DFT (r2SCAN) predicts that Ba2VS3F2 [Pnma] has an electron effective mass m* of 9.30 m₀.
r²SCAN+rVV10 predicts that PdH2I8 [P-1] has a Pd 4d PDOS per atom integrated over occupied states of 9.1, a Pd 4d-band center vs. VBM (occupied states) of -2.04 eV, a H 1s PDOS per atom integrated over occupied states of 0.7, a H 1s-band center vs. VBM (occupied states) of -4.84 eV, an I 5p PDOS per atom integrated over occupied states of 5.0 and an I 5p-band center vs. VBM (occupied states) of -1.98 eV.
DFT (r2SCAN) gives ScBi2O4F [P4/mmm] a density-of-states mass of conduction electrons of 0.28 m₀, a conduction band effective density of states Nc at 300 K of 3.7e+18 per cm³, a ΔE to next CB of 2.45 eV, a hole effective mass of 0.98 m₀, a hole density-of-states effective mass of 4.0 m₀ and a hole effective density of states (Nv) at 300 K of 2e+20 per cm³.
DFT (r2SCAN) gives Ga6Au8Ag [R-3] a reflectivity (450 nm) of 71 %, a reflectivity (550 nm) of 74 %, a reflectivity (633 nm) of 80 % and a reflectivity (650 nm) of 80 %.
DFT (r2SCAN) predicts that Ga3ZnY2 [Pmm2] has an Y 4d partial density of states at the Fermi level per eV per Y atom of 0.93, a Zn 3d partial density of states at the Fermi level per eV per Zn atom of 0.017, a Ga 4s partial density of states at the Fermi level per eV per Ga atom of 0.012 and a Ga 4p partial density of states at the Fermi level per eV per Ga atom of 0.27.
DFT (r2SCAN) predicts that ZnZr3 [Pmma] has an E_form of -0.10 eV per atom.
DFT (r2SCAN) gives RuLa2Ca2 [P4/mmm] an imaginary part of the interband dielectric function at 0.5 eV of 57, an imaginary part of the interband dielectric function at 0.75 eV of 40, an imaginary part of the interband dielectric function at 1 eV of 33, an imaginary part of the interband dielectric function at 1.25 eV of 22, an imaginary part of the interband dielectric function at 1.5 eV of 20 and an imaginary part of the interband dielectric function at 2 eV of 15.
r²SCAN+rVV10 predicts that HfSbTe [Immm] has a mean Bader charge on hafnium atoms of 1.61 e, a mean Bader charge on antimony atoms of -0.74 e and a mean Bader charge on tellurium atoms of -0.87 e.
DFT (r2SCAN) gives SnGaCu6 [Pmm2] a wavelength of the reflectance dip of 560 nm and a reflectance at the dip minimum of 32 %.
GW (G0W0@r²SCAN) gives Ca3V2O8 [R-3m] a computed minimum direct band gap of 6.10 eV, a Z_VBM of 0.76 and a CBM quasiparticle weight Z of 0.76. When Ca3V2O8 (R3c) is measured, the optical gap is 3.5 eV (fundamental absorption boundary, optical absorption).
DFT (r2SCAN) gives Pd3Mn2Mg [P2/m] an E_form of -0.58 eV per atom.
DFT (r2SCAN) gives InZn5Sr12 [Immm] a B0 of 20 GPa.
r²SCAN+rVV10 predicts that ScRbGeS4 [P21/m] has a m*h,b of 0.44 m₀, a m* of holes at 2° from the normal to (100) of 23 m₀ and a mh* (2° from c) of 41 m₀.
r²SCAN+rVV10 predicts that VNaRb2S4 [Fddd] has a computed bandgap of 1.91 eV.
DFT (r2SCAN) predicts that PdIrZrHf [F-43m] has a Pd 4d PDOS per atom integrated over occupied states of 9.2 and an occupied Pd 4d band centre relative to EF of -4.01 eV.
r²SCAN+U gives MgMnWO6 [P42nm] an electron mass m* in the basal (ab) plane of 1.1 m₀ and an electron effective mass me* along the c direction of 2.0 m₀.
r²SCAN+rVV10 gives TiNaCsBr6 [P312] a hole effective mass mh* in the (001) plane of 15 m₀ and a hole effective mass along the c axis of 28 m₀.
DFT (r2SCAN) predicts that SnGaPd2Ba [P4/nmm] has an imaginary part of the interband dielectric function at 0.5 eV of 86, an imaginary part of the interband dielectric function at 0.75 eV of 51, an imaginary part of the interband dielectric function at 1 eV of 32, an imaginary part of the interband dielectric function at 1.25 eV of 21, an imaginary part of the interband dielectric function at 1.5 eV of 18 and an imaginary part of the interband dielectric function at 2 eV of 11.
hybrid DFT (HSE06) gives GaFe3Li4O8 [R-3m] a computed bandgap of 2.96 eV.
r²SCAN+rVV10 shifted to the HSE06 gap predicts that VRb2TeSe2 [C2/m] has a long-wavelength limit of the optical refractive index n∞ of 2.23, an ε∞ of 4.96, a 589 nm refractive index of 2.53, a zero-frequency electronic birefringence Δn(0) of 0.370, a Δn at 589 nm of 0.704 and an absorption threshold for vertical transitions at α = 1 μm⁻¹ of 2.14 eV.
DFT (r2SCAN) predicts that LiCaP3O9 [P-1] has a mean atomic volume of 11.8 Å^3/atom. In the lab, it shows a volume of 11.76 Å³/atom (296 K, diffraction).
DFT (r2SCAN) gives Mo4HfSc [F-43m] an optical dielectric constant (real part, 633 nm) of -2.8 and an imaginary part of the dielectric function at 633 nm of 39.
DFT (r2SCAN) predicts that Ni2HfLa [P4/mmm] has a Ni 3d PDOS per atom integrated over occupied states of 8.8 and an occupied Ni 3d band centre relative to EF of -2.00 eV.
DFT (r2SCAN) gives Cu2HfGa [P63/mmc] a stiffness coefficient c11 of 239 GPa, a stiffness coefficient c12 of 115 GPa, a stiffness coefficient c13 of 95.2 GPa, a stiffness coefficient c33 of 244 GPa and a stiffness coefficient c44 of 70.7 GPa.